DFT results

At the r²SCAN level, rock-salt scandium monosulphide in Fm-3m shows a unit cell dimension a of 5.218 angstrom. Measurements on it find a = 5.166 Å (diffraction).

At the r²SCAN level, Cd4Hg2SSe5 in Cm shows a unit cell dimension a of 15.96 angstrom, a unit-cell edge length b of 4.324 angstrom and a c-axis lattice parameter of 10.28 angstrom.